Computed values

1. zinc-blende CdTe [F-43m]: HSE theoretical largest gap near E_F 1.574 eV, theoretical energy gap between occupied and unoccupied states 1.574 eV [measured: band gap = 1.45 eV (298 K)]
2. MgO2 [Pa-3]: GW (G0W0@r²SCAN) theoretical largest gap near E_F 7.958 eV, theoretical energy gap between occupied and unoccupied states 7.958 eV [measured: MgO2 (Pa-3): optical gap = 4.41 eV (nanostructure, UV-Vis absorption)]
3. ordered Cd0.5Hg0.5Se0.5Te0.5 [R3m], Li incorporated on the Cd sublattice, 14.3% Li: HSE theoretical largest gap near E_F 0.221 eV, theoretical energy gap between occupied and unoccupied states 0.000 eV
4. Fr2MnCl4 [I4/mmm]: r²SCAN theoretical largest gap near E_F 3.559 eV, theoretical energy gap between occupied and unoccupied states 3.559 eV
5. Bi3O4Br [P4/mmm]: HSE theoretical largest gap near E_F 2.015 eV, theoretical energy gap between occupied and unoccupied states 2.015 eV
6. ordered Sc0.5Ga0.5N [C2/m], neutral N vacancy (next to 2 Ga and 4 Sc), 32-atom cell: HSE theoretical largest gap near E_F 1.118 eV, theoretical energy gap between occupied and unoccupied states 0.000 eV
7. ceria (CeO2) [Fm-3m]: HSE theoretical largest gap near E_F 3.619 eV, theoretical energy gap between occupied and unoccupied states 3.619 eV [measured: band gap = 3.2 eV (approximate value)]
8. Cs2NaTlF6 [Fm-3m], Au incorporated on the Tl sublattice, 1 in 4: r²SCANh (remark: doubtful) theoretical largest gap near E_F 2.736 eV
9. AgZn2AlS4 [I-42m]: HISS theoretical largest gap near E_F 3.642 eV, theoretical energy gap between occupied and unoccupied states 3.642 eV
10. delafossite CuGaO2 [R-3m]: HSE theoretical largest gap near E_F 2.414 eV, theoretical energy gap between occupied and unoccupied states 2.414 eV [measured: band gap = 2.55 eV (powder, optical absorption)]
11. Cs2Sr2AsSb [P4mm]: r²SCAN+rVV10 theoretical largest gap near E_F 1.597 eV, theoretical energy gap between occupied and unoccupied states 1.597 eV
12. Hf2TiO6 [P42/mnm], Sb substituting for Ti, 1 in 4: r²SCAN theoretical largest gap near E_F 2.818 eV, theoretical energy gap between occupied and unoccupied states 0.000 eV
13. K3Au3As2 [R-3m], Cd incorporated on the Au sublattice, 1 in 12: TM theoretical largest gap near E_F 0.979 eV, theoretical energy gap between occupied and unoccupied states 0.000 eV
14. KLaIn2Cl6 [R3]: HISS theoretical largest gap near E_F 4.814 eV, theoretical energy gap between occupied and unoccupied states 4.814 eV
15. LaSe2 [Pma2], S substituting for Se (site 4 of 4), 1 in 16: HISS theoretical largest gap near E_F 0.977 eV, theoretical energy gap between occupied and unoccupied states 0.977 eV [measured: LaSe2 (P21/c): band gap = 1.06 eV (film, optical transmission)]
16. ScO2 [C2/m]: B3LYP theoretical largest gap near E_F 5.532 eV, theoretical energy gap between occupied and unoccupied states 5.532 eV
17. rhombohedral double perovskite Ba2BiTaO6, La incorporated on the Ta sublattice, 1 in 4: HSE theoretical largest gap near E_F 2.054 eV, theoretical energy gap between occupied and unoccupied states 0.000 eV, maximum local spin moment 0.193 μ_B [measured: Ba2BiTaO6 (R-3): band gap = 3.2 eV (film, 40 nm, optical absorption)]
18. ordered Mg0.25Zn0.75O [Cmmm]: HSE theoretical largest gap near E_F 3.126 eV, theoretical energy gap between occupied and unoccupied states 3.126 eV [measured: Mg0.25Zn0.75O (alloy, P63mc): band gap = 3.83 eV (film, optical absorption)]
19. RbInMo2O8 [P-3m1], neutral Mo vacancy, 36-atom cell: GGA-PBEsol theoretical largest gap near E_F 1.576 eV, theoretical energy gap between occupied and unoccupied states 1.576 eV
20. Ge6S3SeTe2 [Pm]: HSE theoretical largest gap near E_F 0.802 eV, theoretical energy gap between occupied and unoccupied states 0.802 eV
21. KP [P212121]: DD-r²SCANH theoretical largest gap near E_F 2.221 eV, theoretical energy gap between occupied and unoccupied states 2.221 eV
22. NaH2S2O4 [C2], Br incorporated on the S sublattice (3-fold site), 1 in 8: LDA theoretical largest gap near E_F 2.471 eV, theoretical energy gap between occupied and unoccupied states 0.646 eV
23. 2H-WTe2, Cr incorporated on the W sublattice, 1 in 8: LDA theoretical largest gap near E_F 0.610 eV, theoretical energy gap between occupied and unoccupied states 0.610 eV [measured: WTe2 (1T', 6-layer polytype): band gap = 0.06 eV (quantum spin Hall monolayer on bilayer graphene/6H-SiC, scanning tunneling spectroscopy)]
24. Rb2Pt3S4 [Fmmm], O substituting for S, 1 in 16: r²SCAN theoretical largest gap near E_F 1.608 eV, theoretical energy gap between occupied and unoccupied states 1.608 eV
25. LiSc2NbO6 [R3], neutral Nb vacancy, 40-atom cell: r²SCAN theoretical largest gap near E_F 2.692 eV, theoretical energy gap between occupied and unoccupied states 0.687 eV
26. ordered Ge0.5Si2Sn0.5C2 [I-4], neutral Si vacancy, 40-atom cell: r²SCAN theoretical largest gap near E_F 0.723 eV, theoretical energy gap between occupied and unoccupied states 0.723 eV
27. ZnGeO3 ilmenite: HISS theoretical largest gap near E_F 5.572 eV, theoretical energy gap between occupied and unoccupied states 5.572 eV
28. ScZnGaO4 [R3m]: vdW-DF-C09 theoretical largest gap near E_F 2.447 eV, theoretical energy gap between occupied and unoccupied states 2.447 eV
29. Sc2MnS4 [C2/m], As incorporated on the S sublattice (4-fold site), 1 in 16: HSE theoretical largest gap near E_F 0.568 eV, theoretical energy gap between occupied and unoccupied states 0.241 eV, total spin magnetic moment of the cell 1 μ_B, maximum local spin moment 4.505 μ_B
30. MoBiF6 [R-3], neutral Bi-on-Mo antisite defect, 32-atom cell: r²SCAN theoretical largest gap near E_F 2.346 eV, theoretical energy gap between occupied and unoccupied states 2.346 eV
31. Li2GeZrSe4 [P2/m], P incorporated on the Se sublattice (next to 2 Ge, 3 Li and 1 Zr), 6.25% P: HSE theoretical largest gap near E_F 0.232 eV, theoretical energy gap between occupied and unoccupied states 0.000 eV
32. Ba4SrAu2O8 [I4/mmm]: HSE theoretical largest gap near E_F 2.796 eV, theoretical energy gap between occupied and unoccupied states 2.796 eV